Calculated properties

compound; space group; system; measured; theory; remark; result
monoclinic SnSi6CGe6; Cm, #8; Bi_Ge defect (site 6 of 6), 1/18 substitution; -; HISS; -; DOS within ~0.4 eV of EF 0.047 states/eV per atom
trigonal In5Ga3Se6S2; P3m1, #156; Br_Se defect (site 2 of 6), Br doping level: 4.17%; -; HSE06+D3(BJ); doubtful; calculated largest energy gap near the Fermi level 0.646 eV
VSe2; Cmce; -; -; PBEsol+DMFT; -; "maximum PM-phase persistent d-shell moment 0.650 Bohr magnetons; maximum instantaneous local moment of a d shell 1.889 Bohr magnetons; quasiparticle mass enhancement 1.693"
K2CdGeSe4; I-4; (100) surface, 11.3 Å film; -; PBEsol; -; E_surf 0.24 J/m2
rhombohedral NaLi4NBr2(11-20) surface; R-3m, #166; 7.6-Å-thick slab; -; r2SCAN; -; EA 1.81 eV
rock-salt cadmium sulphide; -; -; CdS (F-43m): volume 24.81 Å³/atom (diffraction); PBEsol; -; atomic volume 19.7 Å^3/atom
tetragonal MnPd3Al4; P4/mmm, #123; Co_Mn defect, 1/4 substitution; -; PBEsol; -; substitutional energy -0.85 eV
hexagonal TiCoAl; P-62m, #189; -; -; PET-OMat-S (machine-learned potential); -; E_f -0.51 eV per atom
orthorhombic CoPt3Ni2(010) surface; Cmmm, #65; 11.4-Å-thick slab; -; r2SCAN; doubtful: it includes the strain energy of another functional's geometry; E_surf 2.20 J/m2
AsPTe3; C2/m; -; -; vdW-DF3-opt1; -; E_f 0.07 eV per atom
FeGe2; I4/mcm; (100) surface, 5.8 Å film; -; r2SCAN; -; work function 4.26 eV
monoclinic P2WO8; C2/m, #12; As_P defect (site 2 of 2), 1/8 substitution; -; BEEF-vdW; doubtful: it includes the strain energy of another functional's geometry; substitutional energy 4.18 eV
tetragonal NbRh2Pt; P4/mmm, #123; v_Pt[0] defect, 32-atom simulation cell; -; r2SCAN; -; DOS within ~0.4 eV of EF 0.573 states/eV per atom
Ti3Cu3S8; R-3m; -; -; TASK; -; DOS within ~0.4 eV of EF 0.338 states/eV per atom
NaBa2RuO6; -; thin film exposing the (110) face, thickness t ≈ 12 Å; -; r2SCAN; -; work function 4.74 eV
monoclinic Y6RhZn5; C2/m, #12; -; -; r2SCAN+D3(BJ); -; DOS within ~0.4 eV of EF 0.610 states/eV per atom
monoclinic lutetium pyrosilicate; P2_1/m, #11; P_O defect (site 5 of 5), 1/28 substitution; -; r2SCAN; -; substitutional energy 7.82 eV
I2S2Ti; C2/m; neutral Ti antisite on the I site, 30-atom supercell; -; r2SCAN+D3(BJ); doubtful; net spin magnetisation per cell 3 Bohr magnetons
Y2PTe; R3m; S substituting for P, 14.3% S; -; optB88-vdW; -; DOS within ~0.4 eV of EF 0.432 states/eV per atom
orthorhombic MnAl2(010) surface; Fddd, #70; 7.9-Å-thick slab; -; PBEsol; -; net magnetic moment μ 0.64 μB per atom
tetragonal TlAlPo2(101) surface; I4/mcm, #140; 10.7-Å-thick slab; -; SCAN+rVV10; doubtful: it includes the strain energy of another functional's geometry; E_surf 0.46 J/m2
tetragonal Ta3Mo3C4; P4mm, #99; v_Ta[0] defect (site 2 of 3), 40-atom simulation cell; -; SOGGA; -; DOS within ~0.4 eV of EF 0.481 states/eV per atom
tetragonal STO; I4/mcm, #140; C_O defect (4-fold site), 1/24 substitution; -; HSE06; -; substitutional energy 8.60 eV
post-perovskite calcium iridate; -; Ga_Ir defect, 1/6 substitution; -; r2SCAN+SOC; -; DOS within ~0.4 eV of EF 0.416 states/eV per atom
TiV3In2C2; P3m1; -; -; BLYP; -; DOS within ~0.4 eV of EF 0.654 states/eV per atom
Sc2PAs; P63/mmc; neutral P vacancy, 32-atom cell; -; BEEF-vdW; -; DOS within ~0.4 eV of EF 0.317 states/eV per atom
CaPtCuGa2; I-4m2; (100) surface, 8.2 Å film; -; r2SCAN; -; work function 3.69 eV
tetragonal Sr4Mg3Ag; P4/mmm, #123; -; -; r2SCAN+rVV10; -; E_f -0.08 eV per atom
Ti2Zn5Si; Pbam; (100) surface, 8.2 Å film; -; PBEsol; -; "nearest-neighbor distance averaged over all atoms 2.537 Å; height difference between the highest and lowest nuclei in the film 7.564 Å; shortest nearest-neighbor distance 2.474 Å"
Cs3LaI6; P42/m; Y substituting for La, 1 in 4; -; r2SCAN; -; substitutional energy 0.39 eV
trigonal InAl2(11-20) surface; P-3m1, #164; 6.0-Å-thick slab; -; LDA; -; E_surf 0.67 J/m2
orthorhombic antimony oxysulfide(110) surface; Cmc2_1, #36; 11.1-Å-thick slab; -; PBEsol; -; "nearest-neighbor distance averaged over all atoms 2.199 Å; height difference between the highest and lowest nuclei in the film 11.72 Å; shortest nearest-neighbor distance 1.956 Å"